Task: estimate the PBEsol result for a (11-20)-oriented film of Au2Bi2InSb (≈9-Å-thick layer, indices in the ordered crystal's lattice basis) (remark: doubtful).
Answer: density of states within about 0.2 eV of the Fermi level 0.496 states/eV per atom

Q: What does HSE03 give for the (0001) surface of RhCo3 intermetallic (space group P63/mmc) (film 8.1 angstroms in thickness) (remark: doubtful: the cells may be in different spin or electronic states, so their differences needn't come from the stated change)?
A: The net moment is 1.7 μB per atom.

Q: What does MACE-MPA-0 (machine-learned potential) give for a neutral Al-on-Co antisite (site 1 of 2) in Ru2Co3NiAl6 (space group Pmmm) (24-atom cell, from the pure elements)?
A: The defect formation energy is 1.2 eV.

Task: estimate the SCAN+rVV10 result for the (100) surface of Ca2AsH (space group P4/nmm) (6.5 Å film).
Answer: ionization potential 3.4 eV

Task: estimate the BEEF-vdW result for Si_i[0] in Sc8SeSi3Te4 (space group R-3m) (32-atom cell, chemical potentials of the pure elements) (remark: doubtful: it includes the strain energy of another functional's geometry).
Answer: defect formation energy 2.6 eV

Q: What does PBEsol give for Ca3Au8Si3 (calcium gold silicide) (space group P-1)?
A: The lattice constant a is 4.487 Å, the lattice constant b is 8.243 Å and the lattice constant c is 8.452 Å.

Task: estimate the HSE06 result for C substituting for N in Zr5Ge3N (space group P63/mcm) (1 in 4).
Answer: substitution energy 1.8 eV

Task: estimate the r2SCAN result for Ga_As (4-fold site) in Sr2MgRh4As3 (strontium magnesium rhodium arsenide) (space group C222) (substitution level 1/9).
Answer: lattice constant a 5.910 Å, lattice constant b 5.911 Å, lattice constant c 10.75 Å, mean distance from the doped site to its 4 nearest neighbours 2.580 Å and change in volume per atom 0.307 %

Q: What does DD-r²SCANH give for S_O (next to 4 Al) in CaTi2O4-type magnesium aluminum oxide (S doping level: 6.25%)?
A: The computed widest gap near the Fermi level is 7.328 eV and the computed gap between filled and empty levels is 7.328 eV.

Task: estimate the r²SCAN+D3(BJ) result for the (001) surface of Mg5TiIr6 intermetallic (space group Immm) (film 13.0 angstroms in thickness) (remark: doubtful: it includes the strain energy of another functional's geometry).
Answer: surface energy 2.3 J/m²

Q: What does HSE06 give for Ga substituting for Be in NaLiBe2P2 (space group P-3m1) (1 in 8)?
A: The computed widest gap near the Fermi level is 1.817 eV and the computed gap between filled and empty levels is 0.000 eV.

Task: estimate the r2SCAN result for Ag_Nb (6-fold site) in hexagonal perovskite Ba5Nb4O15 (substitution level 1/4).
Answer: computed widest gap near the Fermi level 2.743 eV and computed gap between filled and empty levels 0.829 eV
Experiment gives Ba5Nb4O15 (P-3m1) an optical gap of 3.91 eV (at an unstated temperature, from the onset of diffuse reflectance, on a powder).

Q: What does MACE-MPA-0 (machine-learned potential) give for ordered Hf0.75Ti0.25MoN (space group I4mm)?
A: The shear modulus (Hill average) is 117.7 GPa, the Young's modulus (Hill average) is 308.4 GPa, the highest zone-centre vibration of the computed cell is 588.9 cm⁻¹, the energy of mixing from HfMoN and TiMoN in the P4/nmm structure is 6.738 meV/atom, the Poisson's ratio (Hill average) is 0.310 and the longitudinal speed of sound in a polycrystal is 6.241 km/s.

Q: What does HSE06 give for Lu2MoO6 (lutetium molybdenum oxide) (space group I-42m)?
A: The computed smallest direct gap is 5.275 eV.

Task: estimate the HSE06 result for Au_Si in SiO2 (silicon dioxide) (space group I-42d) (substitution level 1/16).
Answer: computed widest gap near the Fermi level 2.879 eV, computed gap between filled and empty levels 0.975 eV, net spin moment of the cell 1 μB and largest spin moment on one atom 0.265 μB
As measured, undoped SiO2 (quartz, P3121) has a band gap of 9.0 eV (approximate).

Q: What does SevenNet-0 (machine-learned potential) give for S_i[0] in BaCaZnS3 (barium calcium zinc sulfide) (space group Cmcm) (36-atom cell, chemical potentials of the pure elements)?
A: The defect formation energy is 1.0 eV.

Task: estimate the PBEsol result for the (10-10) surface of YbCdSn intermetallic (space group P-62m) (film 19.4 angstroms in thickness).
Answer: work function 3.4 eV

Task: estimate the LDA result for chalcopyrite zinc tin arsenide.
Answer: computed gap between filled and empty levels 0.020 eV

Q: What does PBEsol give for In8GaSi (indium gallium silicide) (space group P1)?
A: The density is 7.029 g/cm³, the mean distance to the nearest neighbour is 2.888 Å, the lattice constant a is 5.778 Å, the lattice constant b is 5.902 Å, the lattice constant c is 7.832 Å and the mean distance from Ga to its 12 nearest neighbours is 3.273 Å.

Task: estimate the PBEsol result for the (100) surface of BaPdP (space group I41md) (4.4 Å film).
Answer: surface energy 0.8 J/m²

Q: What does PBEsol give for Zr substituting for Ca in Ca2AuZn4Si3 (space group P-4m2) (1 in 8)?
A: The density of states within about 0.4 eV of the Fermi level is 0.260 states/eV per atom.

Q: What does r2SCAN give for Zn5Se3Te2 (space group R3m)?
A: The lattice constant a is 4.139 Å and the lattice constant c is 50.59 Å.

Task: estimate the TM result for Zr_Hf in Hf2S (dihafnium sulfide) (space group P-3m1) (substitution level 1/18) (remark: doubtful: it includes the strain energy of another functional's geometry).
Answer: substitution energy -0.1 eV

Task: estimate the PET-MAD-S 1.6 (machine-learned potential) result for B3NPAs (space group Cm) (remark: without LO-TO splitting).
Answer: top optical phonon 1031 cm⁻¹

Task: estimate the HSE06 result for Se_S[0] (site 3 of 3) in ordered MgPbS1.5Se0.5 (space group Pm) (32 atoms/cell).
Answer: computed widest gap near the Fermi level 1.269 eV and computed gap between filled and empty levels 1.269 eV

Q: What does r²SCAN+rVV10 give for the (110) surface of L21 CuNi2Sb (film 4.2 angstroms in thickness)?
A: The computed band gap is 0.0 eV.

Q: What does PBEsol give for Pb3SSeTe (space group C2/m)?
A: The elastic Debye temperature is 201.9 K.

Task: estimate the HSEsol result for face-centered cubic thulium.
Answer: largest spin moment on one atom 1.026 μB
Experimentally, Tm (phase not stated) has an ordered moment of 7 μB (for Tm, low temperature, antiphase domain structure).

Task: estimate the r2SCAN result for LaPt3B (lanthanum platinum boride) (space group P4mm).
Answer: lattice constant a 4.042 Å and lattice constant c 5.135 Å

Q: What does PET-OMat-S (machine-learned potential) give for SrPd4Si4 (strontium palladium silicide) (space group I4/m)?
A: The volume is 18 Å³ per atom.

Task: estimate the HSE06 result for the (010) surface of InGaP2 (space group Cm) (10.0 Å film).
Answer: electron affinity 4.0 eV

Task: estimate the WC result for CoCu3Al4 intermetallic (space group P4/mmm).
Answer: net moment 0.0 μB per atom